formula, space group, case, functional, remark, result, measured
HfSnO4, R-3m, at 8 GPa, r2SCAN+rVV10, doubtful: it includes the strain energy of another functional's geometry, enthalpy relative to the I41/a phase 64.70 meV per atom, -
germanium(II) selenide, -, freestanding sheet, PW91, -, E_vac − E_CBM 3.44 eV, -
cubic PbHfO3, Pm-3m, started as Pm-3m, SevenNet-0 (machine-learned potential), -, ΔE_f -2.58 eV atom⁻¹, -
Sb2Se2Te, -, freestanding sheet, DFT-r2SCAN, -, E_vac − E_CBM 4.66 eV, -
monoclinic zinc diphosphide, -, -, DFT-r2SCAN, -, calculated bandgap 0.98 eV, "band gap 1.6 eV (a direct gap, at an unstated temperature, from exciton absorption spectra)"
InGa3Al2P2As4, P1, -2% uniaxial strain along [100], DFT-PBEsol, -, unit-cell parameter a 6.788 Å; unit-cell parameter b 6.914 Å; length of lattice vector c 6.966 Å; D_calc 4.560 g/cm^3; ⟨d_NN⟩ 2.401 Å; shortest As–X distance (X in the first shell) 2.419 Å, -
monoclinic ordered In0.75Ga0.25Se, "Pm, #6", -, r2SCAN+D4, -, harmonic average of the effective mass of holes over crystal directions 0.200 m_e, -
tetragonal TiNbAl6, "P4/mmm, #123", -, DFT-PBEsol, -, mean atomic volume 15.6 Å^3/atom, -